Within HSE06, C8H5BF3IO4 (P-1) is found to have a computed band gap of 4.3 eV.
Mg14CoVO16 (P4/mmm) was studied in HSE06, where its computed band gap equals 2.5 eV.
Within GW (G0W0@r²SCAN), ZrO2 (Pca21) is found to have a computed band gap of 5.8 eV. Measurements on ZrO2 (P21/c) find a band gap of 5.5 eV.
HgRh2S4 (Fd-3m) was studied in HSE06, where its computed band gap equals 1.7 eV.
Within HSE06, CsLaFeZr6Cl18 (P-31c) is found to have a computed band gap of 2.5 eV.
EuFrSb (P4/nmm) was studied in HSE06, where its computed band gap equals 1.5 eV.
CsNpO8P2 (P-3) was studied in HSE06, where its computed band gap equals 3.1 eV.
Within r2SCAN, CsAu (Cmcm) is found to have a computed band gap of 0.4 eV. In experiments on CsAu (Pm-3m), the optical gap is 2.6 eV (optical absorption).
Within r2SCAN, CaCu2F8Ga (C2/m) is found to have a computed band gap of 0.0 eV.
Within HSE06, GeIrO6Tl (P-31c) is found to have a computed band gap of 0.3 eV.
Cl8In3Na3V (R-3m) was studied in HSE06, where its computed band gap equals 2.2 eV.
BaBr6NaSc (P-31c) was studied in r²SCAN+rVV10, where its computed band gap equals 3.7 eV.
Within r2SCAN, AuCV2 (P63/mmc) is found to have a computed band gap of 0.0 eV.
KHgP3O9 (P212121) was studied in HSE06, where its computed band gap equals 5.0 eV.
Within HSE06, CeSe6Tl3Y2 (C2/m) is found to have a computed band gap of 1.9 eV.
Within GW (G0W0@r²SCAN), NaSrAs (P-62m) is found to have a computed band gap of 2.0 eV.
β-Be3N2 was studied in HSE06, where its computed band gap equals 4.6 eV. Measurements on Be3N2 (Ia-3) find a band gap of 3.8 eV (film, ellipsometry).
BaPbS4Si (P21/m) was studied in HSE06, where its computed band gap equals 3.4 eV.
Within HSE06, LiRh(CO3)2 (R-3) is found to have a computed band gap of 3.9 eV.
BaLaMnTe4 (P21/m) was studied in HSE06, where its computed band gap equals 0.8 eV.
Within HSE06, C6H20CuN10 (P-1) is found to have a computed band gap of 3.6 eV.
CoIrRh6 (P4/mmm) was studied in r2SCAN, where its computed band gap equals 0.0 eV.
Sc3YZr2 (Cmcm) was studied in r2SCAN, where its computed band gap equals 0.0 eV.
C18H12O4S4 (P-1) was studied in HSE06, where its computed band gap equals 3.0 eV.